First-principles data

Calculations on ZrTi3As2 (I4mm, tetragonal) with r²SCAN yield a formation energy of -1.00 eV/atom.
With r²SCAN, we obtain for CaGa2SnN4 (I-42m, tetragonal) a theoretical Eg of 1.43 eV.
With r²SCAN, we obtain for BaMg2O3 (P-3m1) an incompressibility of 116 GPa.
Calculations on GaSiO3 (P21, monoclinic) with r²SCAN yield a total magnetic moment per atom of 0.00 μB per atom.
With HSE06, we obtain for Li2Fe(CO3)2 (P21/c, monoclinic) a total magnetic moment per atom of 0.00 μB per atom.
Calculations on Li5Hf3Se8(01-15) (R-3m, rhombohedral) with r2SCAN+rVV10 yield a surface energy per unit area of 0.62 J/m².
Calculations on Ba3ZnO4(101) (Pnma, orthorhombic) with r²SCAN yield a surface energy per unit area of 0.63 J/m².
Calculations on Mg14InBi(20-21) (P-6m2, hexagonal) with r²SCAN yield a surface energy per unit area of 0.64 J/m².
Calculations on K2PbCl4 (potassium tetrachloroplumbate(II)) (Pbam, orthorhombic) with r²SCAN yield a total magnetic moment per atom of 0.00 μB per atom.
Calculations on Ti3V2Ge3 (P63/mcm, hexagonal) with r²SCAN yield a formation energy of -0.68 eV/atom.
Calculations on V2Mo2O11 (C2/m, monoclinic) with r2SCAN+U (remark: not an altermagnet) yield a maximum spin polarization of the current over all directions of 0.00 %, a maximum altermagnetic spin splitting of 0.00 eV and an average altermagnetic spin splitting of 0.000 eV.
With r²SCAN, we obtain for chalcopyrite cadmium germanium phosphide(001) (I-42d, tetragonal) a surface energy per unit area of 0.83 J/m².
Calculations on TaBO4 (I41/amd) with r²SCAN yield a total magnetic moment per atom of 0.00 μB per atom.
Calculations on InGeAs (Imm2, orthorhombic) with HSE06 yield a theoretical smallest direct gap of 0.34 eV.
With r²SCAN, we obtain for Fe2Co5 (C2/m, monoclinic) a density of 8.59 g cm⁻³, an energy above the lowest-energy combination of other phases of 11 meV per atom, an energy of cohesion of 4.82 eV/atom and a Fermi-level density of states of 0.70 per eV per atom.
Calculations on MnFe6Al3 (P21/m, monoclinic) with r²SCAN yield a cell volume per atom of 12.5 A^3/atom.
Calculations on Ti2SnC MAX phase (P63/mmc) with r²SCAN yield an incompressibility of 146 GPa. Experimentally, it has a bulk modulus of 152 GPa (211 MAX phase, hexagonal, powder, 300 K, high-pressure synchrotron XRD in DAC).
With r²SCAN, we obtain for Fe5Al8 (I-43m, cubic) a density of 4.82 g cm⁻³, an energy above the lowest-energy combination of other phases of 44 meV per atom, an energy of cohesion of 4.22 eV/atom and a Fermi-level density of states of 0.39 per eV per atom.
Calculations on V7O13 (P-1) with HSE06 yield a largest local moment of 1.45 Bohr magnetons and a saturation magnetic polarisation Js of 0.52 T.
Calculations on Cd5Te4Se (P3m1) with r2SCAN+rVV10 yield a density of 5.74 g cm⁻³, an energy above the lowest-energy combination of other phases of 14 meV per atom and an energy of cohesion of 2.48 eV/atom.
With r2SCAN+U, we obtain for K2Cu9CdV6O26 (Pm, monoclinic) (remark: the magnetic order is undecided) a total magnetic moment per atom of 0.02 μB per atom.
With r²SCAN, we obtain for Sr2TcO4 (I4/mmm, tetragonal) a density of 5.73 g cm⁻³, an energy above the lowest-energy combination of other phases of -19 meV per atom and an energy of cohesion of 5.65 eV/atom.
Calculations on Fe8Pt(103) (I4/mmm, tetragonal) with r²SCAN yield a workfunction of 4.10 eV.
Calculations on GaGeO3 (P-31m, trigonal) with HSE06 yield a theoretical smallest direct gap of 4.03 eV.